PBEsol gives Sr2TiNbO6 (space group I4/m) a length of lattice vector a of 5.579 Å, a c-axis lattice parameter of 7.942 Å, a ρ of 5.535 g/cm3, an average nearest-neighbour interatomic distance of 2.111 Å, a distance from titanium to the closest atom in its first coordination shell of 1.971 Å and a distance from Ti to its farthest first-shell neighbor of 1.974 Å.
r2SCAN gives trigonal SnGe3 (space group P3m1) ((11-20) in-plane biaxial strain of +1.5%) a length of lattice vector a of 4.201 Å, a c-axis lattice parameter of 6.986 Å, a ρ of 5.293 g/cm3, an average nearest-neighbour interatomic distance of 2.534 Å, a distance from germanium to the closest atom in its first coordination shell of 2.498 Å and a distance from Ge to its farthest first-shell neighbor of 2.694 Å.
PBEsol gives PtAg (space group P-6m2) (+2.25% uniaxial strain along [0001]) a length of lattice vector a of 2.744 Å, a c-axis lattice parameter of 4.861 Å, a ρ of 15.88 g/cm3, an average nearest-neighbour interatomic distance of 2.744 Å, a distance from platinum to the closest atom in its first coordination shell of 2.744 Å and a distance from Pt to its farthest first-shell neighbor of 2.901 Å.
PBE+D3(BJ) predicts that PbVO3 (space group P4mm) (no spin) has a length of lattice vector a of 3.868 Å, a c-axis lattice parameter of 3.879 Å, a ρ of 8.760 g/cm3 and an average nearest-neighbour interatomic distance of 2.094 Å. As measured, PbVO3 (P4mm) has a = 3.804, c = 4.677 Å (300 K, diffraction).
PBE gives tetragonal ScAlN2 (space group P4/mmm) ((001) in-plane biaxial strain of -2%) a length of lattice vector a of 3.001 Å, a c-axis lattice parameter of 4.416 Å, a ρ of 4.172 g/cm3, an average nearest-neighbour interatomic distance of 2.122 Å, a distance from scandium to the closest atom in its first coordination shell of 2.122 Å and a distance from Sc to its farthest first-shell neighbor of 2.208 Å.
PBE gives tetragonal Li2TaNbS6 (space group P4/m) (pressure: 6 GPa) a length of lattice vector a of 6.249 Å, a c-axis lattice parameter of 4.739 Å, a ρ of 4.308 g/cm3 and an average nearest-neighbour interatomic distance of 2.444 Å.
PBE gives monoclinic Ta2NbC3 (space group C2/m) (ordered variant in Immm) a length of lattice vector a of 5.481 Å, a unit-cell edge length b of 9.499 Å, a c-axis lattice parameter of 3.168 Å, a ρ of 12.11 g/cm3 and an average nearest-neighbour interatomic distance of 2.233 Å.
PBEsol gives hexagonal RuCo3 (space group P-6m2) (pressure: 20 GPa) a length of lattice vector a of 2.500 Å, a c-axis lattice parameter of 7.756 Å, a ρ of 10.99 g/cm3, an average nearest-neighbour interatomic distance of 2.392 Å and a mean distance between the ruthenium site and the 12 closest atoms of 2.485 Å.
PBEsol predicts that MnFeNi2 (space group Imm2) (+1% biaxial strain in the (100) plane) has a length of lattice vector a of 3.453 Å, a unit-cell edge length b of 3.522 Å, a c-axis lattice parameter of 7.065 Å, a ρ of 8.819 g/cm3, an average nearest-neighbour interatomic distance of 2.453 Å and a distance from manganese to the closest atom in its first coordination shell of 2.440 Å.
PBE gives 4H-ZnS ((0001) in-plane biaxial strain of -1.6%) a length of lattice vector a of 3.791 Å, a c-axis lattice parameter of 12.73 Å, a ρ of 4.085 g/cm3, an average nearest-neighbour interatomic distance of 2.340 Å, a distance from sulfur to the closest atom in its first coordination shell of 2.339 Å and a distance from S to its farthest first-shell neighbor of 2.358 Å. Measurements on unstrained ZnS (4H, P63mc) find a = 3.82, c = 12.48 Å. Measurements on unstrained ZnS (wurtzite, P63mc) find a density of 4.09 g/cm³ (natural mineral).
PBEsol gives tetragonal MnAu2 (space group I4/mmm) ((001) in-plane biaxial strain of +3%) a length of lattice vector a of 3.445 Å, a ρ of 14.92 g/cm3, an average nearest-neighbour interatomic distance of 2.763 Å, a distance from manganese to the closest atom in its first coordination shell of 2.796 Å and an ε_⊥ (normal to the (001) plane) of -3.230 %. In experiments on unstrained MnAu2 (body-centred tetragonal, I4/mmm), a = 3.363 Å (powder, Debye-Scherrer X-ray diffraction) and the density is 15.33 g/cm³ (powder, Debye-Scherrer X-ray diffraction).
r2SCAN predicts that Ti3Mo3Co7 (space group R3m) (-1.5% biaxial strain in the (11-20) plane) has a length of lattice vector a of 4.663 Å, a c-axis lattice parameter of 25.02 Å, a ρ of 8.812 g/cm3, an average nearest-neighbour interatomic distance of 2.437 Å, a distance from titanium to the closest atom in its first coordination shell of 2.531 Å and a distance from Ti to its farthest first-shell neighbor of 2.880 Å.
PBE gives tetragonal CeTi2Ge2Sb (space group P4mm) a length of lattice vector a of 4.066 Å, a c-axis lattice parameter of 7.870 Å, a ρ of 6.416 g/cm3 and an average nearest-neighbour interatomic distance of 2.804 Å.
PBEsol predicts that tetragonal Y2Se2Te (space group I-4m2) has a length of lattice vector a of 4.322 Å, a c-axis lattice parameter of 17.57 Å, a ρ of 4.688 g/cm3, an average nearest-neighbour interatomic distance of 2.782 Å, a distance from selenium to the closest atom in its first coordination shell of 2.683 Å and a distance from Se to its farthest first-shell neighbor of 2.802 Å.
PBEsol gives tetragonal ScGaAlN3 (space group I4mm) ((001) in-plane biaxial strain of -3%) a length of lattice vector a of 2.957 Å, a c-axis lattice parameter of 13.00 Å, a ρ of 5.369 g/cm3, an average nearest-neighbour interatomic distance of 2.054 Å, a distance from scandium to the closest atom in its first coordination shell of 2.095 Å and a distance from Sc to its farthest first-shell neighbor of 2.241 Å.
PBE+D3(BJ) predicts that monoclinic LiBi8InTe14 (space group P2/m) has a length of lattice vector a of 7.532 Å, a unit-cell edge length b of 4.375 Å, a c-axis lattice parameter of 23.47 Å, a ρ of 7.684 g/cm3, an average nearest-neighbour interatomic distance of 3.040 Å and an angle between the a and c axes of the conventional cell of 90.01 deg.
r2SCAN gives CoB (space group Pnma) (at 5 GPa) a length of lattice vector a of 5.084 Å, a unit-cell edge length b of 3.031 Å, a c-axis lattice parameter of 3.870 Å, a ρ of 7.768 g/cm3, an average nearest-neighbour interatomic distance of 1.944 Å and a distance from boron to the closest atom in its first coordination shell of 1.831 Å. When CoB (Pnma) is measured, a = 5.25, b = 3.042, c = 3.956 Å (powder X-ray diffraction, on the paper's own axes). When CoB (orthorhombic, Pnma) at ambient pressure is measured, the density is 7.25 g/cm³.
PBE+U gives rhombohedral ScSbCo2O6 (space group R3) a length of lattice vector a of 5.276 Å and a c-axis lattice parameter of 14.20 Å.
PBE gives tetragonal TmNi4P2 (space group P42/mnm) a length of lattice vector a of 7.043 Å and a c-axis lattice parameter of 3.590 Å.
PBE predicts that monoclinic Ge5SiN8 (space group Pm) (uniaxial strain ε = +1% along [001]) has a length of lattice vector a of 8.026 Å, a unit-cell edge length b of 3.075 Å, a c-axis lattice parameter of 8.130 Å, a ρ of 4.822 g/cm3, an average nearest-neighbour interatomic distance of 1.822 Å and a distance from germanium to the closest atom in its first coordination shell of 1.836 Å.
PBE+U gives tetragonal Na2CoV2O7 (space group P-421m) a length of lattice vector a of 8.389 Å and a c-axis lattice parameter of 5.206 Å.
PBE+D3(BJ) predicts that monoclinic ZrPtS4 (space group P2/m) has a length of lattice vector a of 5.626 Å, a unit-cell edge length b of 3.611 Å, a c-axis lattice parameter of 5.832 Å, a ρ of 5.817 g/cm3, an average nearest-neighbour interatomic distance of 2.451 Å and an angle between the a and c axes of the conventional cell of 92.91 deg.
PBE gives hexagonal Pt2Si3 (space group P63/mmc) a length of lattice vector a of 3.940 Å, a c-axis lattice parameter of 12.10 Å, a ρ of 9.685 g/cm3 and an average nearest-neighbour interatomic distance of 2.478 Å. Measurements on Pt2Si3 (P63/mmc) find a = 3.841, c = 11.924 Å (film, X-ray diffraction).
PBE predicts that rhombohedral GaAlN2 (space group R3m) has a length of lattice vector a of 3.164 Å, a c-axis lattice parameter of 15.50 Å, a ρ of 4.622 g/cm3, an average nearest-neighbour interatomic distance of 1.918 Å, a distance from gallium to the closest atom in its first coordination shell of 1.954 Å and a distance from Ga to its farthest first-shell neighbor of 1.980 Å.